## ZrAlSe [P4/nmm]
SevenNet-0 (machine-learned potential) results
energy of formation: -0.9 eV per atom

## CuAlSnTe$_{4}$ [I-4]
r2SCAN meta-GGA results
energy of formation: -0.3 eV per atom

## BaPdNiSi [R3m]
DFT-LDA results
energy of formation: -0.6 eV per atom

## CdZnSe2 [Pmc21]
r²SCAN+SOC results
energy of formation: -0.8 eV per atom

## Sc2MoC2 [C2/c]
optB86b-vdW results
remark: doubtful: it includes the strain energy of another functional's geometry
energy of formation: -0.6 eV per atom

## TaNbW$_{2}$C$_{2}$ [P3m1]
r2SCAN meta-GGA results
energy of formation: -0.4 eV per atom

## Ta2Nb2MoP5 [P-6m2]
r2SCAN meta-GGA results
energy of formation: -1.0 eV per atom

## BiTeCl [P6$_{3}$mc]
rev-vdW-DF2 results
energy of formation: -0.7 eV per atom
experiment: formation enthalpy -165.2 kJ/mol (298 K, from decomposition vapour pressure data)

## Be$_{3}$Zn$_{3}$TeSe$_{5}$ [Cm]
HSE06 hybrid DFT results
energy of formation: -0.8 eV per atom

## CaZrO$_{3}$ [R3c]
LAK results
remark: doubtful: it includes the strain energy of another functional's geometry
energy of formation: -3.6 eV per atom
experiment: CaZrO3 (Pnma): formation enthalpy -1776 kJ/mol, or -3.682 eV/atom (powder, 298.15 K, hydrofluoric acid solution calorimetry)

## TaWSe$_{3}$Te [P3m1]
DFT-LDA results
energy of formation: -0.5 eV per atom

## Fe$_{2}$NiGa inverse Heusler alloy
HSE06 hybrid DFT results
energy of formation: -0.2 eV per atom

## HgHCl [P1]
SG4 results
remark: doubtful: it includes the strain energy of another functional's geometry
energy of formation: -0.3 eV per atom

## BiSbSe$_{2}$Te [P2$_{1}$/m]
vdW-DF-cx results
energy of formation: -0.2 eV per atom

## Sr$_{2}$Ca$_{2}$MgCdAs$_{2}$Sb$_{2}$ [Cm]
PET-OMat-S (machine-learned potential) results
energy of formation: -0.9 eV per atom

## HfCu3S4 [I-42m]
DFT (PBEsol) results
energy of formation: -0.7 eV per atom